hexagonal Mg2Sc [P6_3/mmc, #194] was studied in r²SCAN, where its average volume per atom equals 23.7 A^3/atom.
Within GGA-PBE, orthorhombic ZrSiC2 [Pmc2_1, #26] is found to have an average volume per atom of 13.1 A^3/atom.
When YAuSn (P63mc) is measured, the volume is 22.87 Å³/atom (diffraction). half-Heusler YAuSn was studied in GGA-PBEsol, where its average volume per atom equals 24.3 A^3/atom.
Within r²SCAN, orthorhombic Pd2Pt4Ge3 [Amm2, #38] is found to have an average volume per atom of 15.4 A^3/atom.
Within GGA-PBEsol, hexagonal CsNa2 [P6_3/mmc, #194] is found to have an average volume per atom of 52.3 A^3/atom.
trigonal Al3SbAs2 [P3m1, #156] was studied in GGA-PBE, where its average volume per atom equals 25.7 A^3/atom.
hexagonal FeRhSi [P-62m, #189] was studied in SevenNet-l3i5 (machine-learned potential), where its average volume per atom equals 13.6 A^3/atom.
Within GGA-PBEsol, tetragonal Sr2HfTiO6 [I4/m, #87] is found to have an average volume per atom of 12.6 A^3/atom.
Measurements on NbTe4 (P4/mcc) find a volume of 27.67 Å³/atom (diffraction). tetragonal niobium tetratelluride [P4/mcc, #124] was studied in SevenNet-0 (machine-learned potential), where its average volume per atom equals 30.7 A^3/atom.
Within GGA-PBEsol, tetragonal Ba3Sc2O6 [I4/mmm, #139] is found to have an average volume per atom of 16.3 A^3/atom.
cubic perovskite cesium strontium trifluoride was studied in GGA-PBE, where its average volume per atom equals 22.5 A^3/atom.
Experiment gives GeO2 (P42/mnm) a volume of 9.23 Å³/atom (diffraction). Within GGA-PBEsol, β-quartz GeO2 [P6222] is found to have an average volume per atom of 16.4 A^3/atom.